lithium cobalt fluoride (LiCoF₄) in P2₁/c, monoclinic, -2% [100] uniaxial strain; RPBE (remark: not the ground state); magnetic moment: 0.67 Bohr magnetons per atom
Ti₃MoSe₄Te₄ in P3m1, trigonal; rev-vdW-DF2; atomic volume: 24.0 Å³/atom
copper zinc oxide (CuZn₄O₅) in R3m, rhombohedral; GGA-PBE; E_f: -1.21 eV per atom
Ti₂Mo₂CN₃ in Imm2, orthorhombic, +6.75% [001]/[100] shear strain; GGA-PBEsol; density of states N(E) averaged over approximately E_F ± 0.2 eV: 0.364 states/eV per atom; E_strained − E_unstrained: 25.69 meV/atom; shear stress σ_s: 12.52 GPa
ordered AlTe₀.₅Se₀.₅ in P6̄m2, hexagonal, +4.5% [112̄0]/[0001] shear strain; HSE; calculated direct gap E_g,dir: 2.014 eV
ordered Sn₀.₆Si₀.₄ in Cm, monoclinic, biaxially strained by -3% in the (001) plane; B3LYP; calculated direct gap E_g,dir: 1.111 eV
ε-indium(II) selenide, under biaxial strain of +2% in the (0001) plane, other dimensions fixed; PBE+D3(BJ); min. optical phonon freq. at Γ (imag. as negative): 18.36 cm^-1
CdMnPI in Cm, +1% biaxial strain in the (001) plane; DFT-LDA; atomic volume: 23.9 Å³/atom
ordered SrHf₀.₅Zr₀.₅O₃ in P4/mmm, tetragonal; r²SCAN (remark: doubtful: it includes the strain energy of another functional's geometry); E_f: -3.66 eV per atom
ordered Mo₀.₅W₀.₅PI in P6̄m2, hexagonal; PBE+D3(BJ); atomic volume: 19.9 Å³/atom
Janus SnSSe, biaxially strained by -0.5% in the (0001) plane; PBE0; calculated bandgap energy: 2.11 eV [experiment: SnSSe (alloy, P-3m1): band gap 1.59 eV (nanostructure, diffuse reflectance)]
potassium lanthanum chloride (K₃LaCl₆) in Fm3̄m, cubic; GGA-PBEsol (remark: doubtful); hole effective mass m_h* harmonically averaged over directions: 2.604 m_0